PbCu2TeSe2 (Imm2); r2SCAN meta-GGA; average volume per atom: 26 Å³ per atom
DyTaO4 (C2/c); r2SCAN meta-GGA; average volume per atom: 12 Å³ per atom [experiment: DyTaO4 (P2/c): volume 12.36 Å³/atom (diffraction)]
AuSb (P63/mmc); r2SCAN+rVV10; average volume per atom: 23 Å³ per atom
La3InO6 (Cmc21); r2SCAN meta-GGA; average volume per atom: 16 Å³ per atom
La4N3 (R-3m); r2SCAN+D4; average volume per atom: 22 Å³ per atom
Ca7Zn24SnO32 (P1), no spin; B3LYP; average volume per atom: 14 Å³ per atom
SrNiIr (Imma); r2SCAN+rVV10; average volume per atom: 18 Å³ per atom
CdZn2Te3 (Cc); HSE06 hybrid DFT; average volume per atom: 31 Å³ per atom
CsCl-type YCd; r2SCAN meta-GGA; average volume per atom: 26 Å³ per atom [experiment: volume 25.72 Å³/atom (diffraction)]
AgMgGaTe3 (Cm); r2SCAN meta-GGA; average volume per atom: 32 Å³ per atom
Pb8Ti7ReO24 (Pm-3m); HSE06 hybrid DFT; average volume per atom: 12 Å³ per atom
Sc3CuGe3 (C2/m); r2SCAN+rVV10; average volume per atom: 18 Å³ per atom
CaMg2As2 (P-3m1); r2SCAN meta-GGA; average volume per atom: 23 Å³ per atom [experiment: volume 23.26 Å³/atom (diffraction)]
CaPdF6 (R-3); r2SCAN meta-GGA; average volume per atom: 14 Å³ per atom [experiment: volume 14.18 Å³/atom (diffraction)]
Pd3Se2 (R32); r2SCAN meta-GGA; average volume per atom: 19 Å³ per atom
BaZn2O3 (Pna21); r2SCAN meta-GGA; average volume per atom: 15 Å³ per atom